Computed values

We ran r2SCAN meta-GGA on Sb substituting for Si (site 2 of 2) in SiGe in P63mc (1 in 16) and found that its substitutional energy is 1.03 eV.
We ran MACE-MPA-0 (machine-learned potential) on orthorhombic CoFe in Cmme and found that its atomic volume is 11.6 Å³ per atom. Measurements on CoFe (Pm-3m) find a volume of 11.66 Å³/atom (diffraction).
When a neutral H interstitial in Zr3GeO8 in Cmmm (24-atom cell, from the pure elements) is calculated with DFT (PBEsol), the E_f is 0.67 eV.
We ran DFT (PBEsol) on a (101) slab of tetragonal dinickel boride (Ni₂B) in I4/mcm (slab thickness = 8.1 Å) and found that its electron work function is 4.96 eV.
When a neutral In vacancy in CuPt-ordered InGaP₂ (biaxially strained by +1.5% in the (0001) plane ({111} in cubic notation), cell of 28 atoms) is calculated with DFT (PBEsol) (remark: doubtful: the moment doesn't fit the electron count, so bands are partly filled on this k-mesh), the calculated electronic gap between occupied and empty levels is 0.000 eV.
We ran DFT (PBEsol) on Ta3W5 in Pmmm and found that its formation enthalpy is -0.08 eV per atom.
We ran PBE+D3(BJ) on neutral antisite Sb on the Al sublattice (next to 3 As and 1 Sb) in triclinic In₄Al₂As₃Sb₃ in P1 (supercell size: 24 atoms, reference: pure elements) (remark: doubtful: it includes the strain energy of another functional's geometry) and found that its E_f is 1.30 eV.
We ran PW91 on In3Al2GaN6 in P31m (remark: doubtful: it includes the strain energy of another functional's geometry) and found that its enthalpy of mixing ΔH_mix from the P3m1 end members InAlN₂ and InGaN₂ is -1.508 meV per atom.
We ran DFT-LDA on the (11-20) surface of Zr2AlC MAX phase in P63/mmc (4.9 Å film) and found that its calculated band gap E_g is 0.00 eV.
When an orthorhombic CuZnSn(110) slab in Fmmm (slab thickness = 9.1 Å) is calculated with DFT (PBE), the surface formation energy is 0.64 J/m^2.
We ran MACE-MPA-0 (machine-learned potential) on orthorhombic ZrIn₂N₃ in Immm (remark: doubtful: the cell and its end members may not have kept one structure) and found that its enthalpy of mixing ΔH_mix from the Fm-3m end members ZrN and InN is 128.0 meV per atom.
When rhombohedral InGaS₂ in R3m is calculated with HSE06@PBE, the calculated largest E_g near the Fermi energy is 1.719 eV and the calculated electronic gap between occupied and empty levels is 1.719 eV.
When Sb replacing Te (site 2 of 2) in a sheet of Ge₄Te₃Se (with 8.33% antimony) is calculated with DFT (PBE), the maximum spin magnetic moment on a single atom is 0.077 μ_B.
We ran DFT (PBEsol) on trigonal Ga₃Al₃As₃Sb₂P in P31m and found that its formation enthalpy is -0.29 eV per atom.
We ran r2SCAN meta-GGA on a trigonal ZrWC(11-20) slab in P3m1 (slab thickness = 4.7 Å) and found that its density of electronic states g(E) within roughly 0.2 eV on either side of the Fermi level is 0.519 states/eV per atom.
We ran HSE06@PBE on Al replacing Ga in trigonal In₃GaSe₄ in P3m1 (1 in every 4 substituted) and found that its calculated largest E_g near the Fermi energy is 1.069 eV and its calculated electronic gap between occupied and empty levels is 1.069 eV.
We ran PET-OMat-S+D3(BJ) (machine-learned potential) on monoclinic Sc₃Y₂AlN₆ in C2 and found that its atomic volume is 11.9 Å³ per atom.
When tetragonal HfTiRuCu in P4mm is calculated with SevenNet-l3i5 (machine-learned potential), the atomic volume is 16.0 Å³ per atom.
We ran DFT (PBEsol) on an orthorhombic TiVO₄(010) slab in Cmmm (slab thickness = 9.8 Å) and found that its magnetization M is 0.17 μB/atom.
When neutral antisite Bi on the Sc sublattice in rhombohedral ScBiFe₂O₆ in R3 (supercell size: 40 atoms, reference: pure elements) is calculated with DFT (PBE), the E_f is 5.79 eV.
We ran DFT (PBE) on a neutral P-on-As antisite in InGa3P3As in P3m1 (32-atom cell, from the pure elements) and found that its E_f is -0.14 eV.
We ran GW (G0W0 from PBE) on zinc-blende aluminum arsenide in F-43m and found that its calculated band gap E_g is 1.95 eV. When it is measured, the band gap is 2.17 eV (300 K, indirect).
We ran HSE06 hybrid DFT on N replacing O (next to 1 Al) in trigonal AlYO₃ in P3m1 (with 16.7% nitrogen) and found that its calculated largest E_g near the Fermi energy is 1.026 eV, its calculated electronic gap between occupied and empty levels is 0.000 eV, its total spin moment per cell is 1 μ_B and its maximum spin magnetic moment on a single atom is 0.726 μ_B.
We ran BLYP on a (11-20) slab of trigonal lanthanum yttrium oxide (LaYO₃) in P3m1 (slab thickness = 3.8 Å) and found that its ionization potential is 4.30 eV.
When a B4 magnesium oxide(10-10) slab (slab thickness = 14.3 Å) is calculated with DFT (PBEsol), the ionization potential is 5.46 eV. Measurements on MgO (Fm-3m) find an ionisation energy of 6.7 eV (MIES).
We ran PBE+D3(BJ) on a sheet of BiSbSeTe2 in R3m (2 layers) (remark: doubtful) and found that its ionization potential is 4.84 eV.
When orthorhombic Hf₃WO₈ in Cmmm is calculated with DFT (PBE), the lattice parameter along the a axis is 6.850 Å, the unit-cell edge length b is 6.927 Å, the lattice parameter c is 6.358 Å, the ρ is 9.327 g/cm³, the mean nearest-neighbour distance is 2.055 Å and the smallest interatomic separation is 2.022 Å.
When orthorhombic BST50 (BaSrTi₂O₆) in Imm2 is calculated with DFT (PBE), the atomic volume is 12.9 Å³ per atom.
When the (101) surface of ThCr2Si2-type BaRh2As2 in I4/mmm (7.7 Å film) is calculated with DFT (PBEsol), the mean nearest-neighbour distance is 2.561 Å, the slab thickness between the outermost nuclei is 6.589 Å and the smallest interatomic separation is 2.347 Å.
We ran DFT (PBE) on a (100)-oriented slab of LaNi₂Si₂ (approximately 8 Å thick, indexed in the ordered unit cell, with Ca on the outermost La sites) and found that its electron work function is 3.77 eV.
When a (010) slab of scotlandite (lead sulfite) (slab thickness = 8.0 Å) is calculated with DFT (PBEsol), the surface formation energy is 0.43 J/m^2.
We ran r2SCAN meta-GGA on a neutral Nb vacancy in TiNbSi4 in Amm2 (30-atom cell) and found that its density of electronic states g(E) within roughly 0.4 eV on either side of the Fermi level is 0.289 states/eV per atom.